[r²SCAN+D4] AsSe2 (space group C2) (remark: without LO-TO splitting): highest optical phonon frequency at Γ = 281 cm⁻¹
[r²SCAN+U] MnZr(BO3)2 (space group R-3) (remark: without LO-TO splitting): highest optical phonon frequency at Γ = 1231 cm⁻¹
[DFT-r2SCAN] Bi2Si2O7 (space group C2/m) (remark: without LO-TO splitting): highest optical phonon frequency at Γ = 1050 cm⁻¹
[DFT-r2SCAN] Ti4SnO10 (space group P-1) (remark: without LO-TO splitting): highest optical phonon frequency at Γ = 802 cm⁻¹
[DFT-HSE06] zinc germanate (space group R-3) (remark: without LO-TO splitting): highest optical phonon frequency at Γ = 807 cm⁻¹ [experiment: highest zone-centre phonon = 802 cm⁻¹ (micro-Raman)]
[DFT-HSE06] PbNiIO6 (space group P312) (remark: without LO-TO splitting): highest optical phonon frequency at Γ = 712 cm⁻¹
[r²SCAN+U] olivine manganese orthogermanate (remark: without LO-TO splitting): highest optical phonon frequency at Γ = 763 cm⁻¹
[DFT-r2SCAN] InGa2AlO6 (space group Cm) (remark: without LO-TO splitting): highest optical phonon frequency at Γ = 749 cm⁻¹
[DFT-r2SCAN] Dy3CoO6 (space group Cmc21) (remark: without LO-TO splitting): highest optical phonon frequency at Γ = 651 cm⁻¹
[DFT-r2SCAN] Y3BiO6 (space group R-3) (remark: without LO-TO splitting): highest optical phonon frequency at Γ = 576 cm⁻¹
[DFT-r2SCAN] Ca2Bi2O5 (space group P-1) (remark: without LO-TO splitting): highest optical phonon frequency at Γ = 640 cm⁻¹
[DFT-HSE06] weberite calcium pyroantimonate (remark: without LO-TO splitting): highest optical phonon frequency at Γ = 857 cm⁻¹
[DFT-r2SCAN] BaZn2Si2O7 (space group Cmcm) (remark: without LO-TO splitting): highest optical phonon frequency at Γ = 1027 cm⁻¹
[r²SCAN+D4] AgBiO2 (space group P21/m) (remark: without LO-TO splitting): highest optical phonon frequency at Γ = 578 cm⁻¹
[DFT-HSE06] PbHfO3 (space group Pbam) (remark: without LO-TO splitting): highest optical phonon frequency at Γ = 805 cm⁻¹
[DFT-r2SCAN] Sr2ScNbO6 (space group P21/c) (remark: without LO-TO splitting): highest optical phonon frequency at Γ = 814 cm⁻¹
[r²SCAN+D4] Hg2SiO4 (space group Pbcn) (remark: without LO-TO splitting): highest optical phonon frequency at Γ = 947 cm⁻¹
[DFT-r2SCAN] m-lanthanum niobate (remark: without LO-TO splitting): highest optical phonon frequency at Γ = 801 cm⁻¹ [experiment: highest zone-centre phonon = 803 cm⁻¹ (at room temperature, by Raman spectroscopy, on a polycrystal)]
[r²SCAN+rVV10] Cs3Mg2Cl7 (space group I4/mmm) (remark: without LO-TO splitting): highest optical phonon frequency at Γ = 298 cm⁻¹
[DFT-r2SCAN] Na3Sr2TaO6 (space group C2/m) (remark: without LO-TO splitting): highest optical phonon frequency at Γ = 661 cm⁻¹
[DFT-HSE06] zircon lutetium orthovanadate (remark: without LO-TO splitting): highest optical phonon frequency at Γ = 945 cm⁻¹ [experiment: highest zone-centre phonon = 899 cm⁻¹ (Raman)]
[DFT-PBEsol] MgTiN2 (space group R-3m) (remark: without LO-TO splitting): highest optical phonon frequency at Γ = 680 cm⁻¹
[DFT-r2SCAN] AgCd2InS4 (space group Pmn21) (remark: without LO-TO splitting): highest optical phonon frequency at Γ = 320 cm⁻¹
[r²SCAN+rVV10] CsCuZrSe3 (space group Cmcm) (remark: without LO-TO splitting): highest optical phonon frequency at Γ = 232 cm⁻¹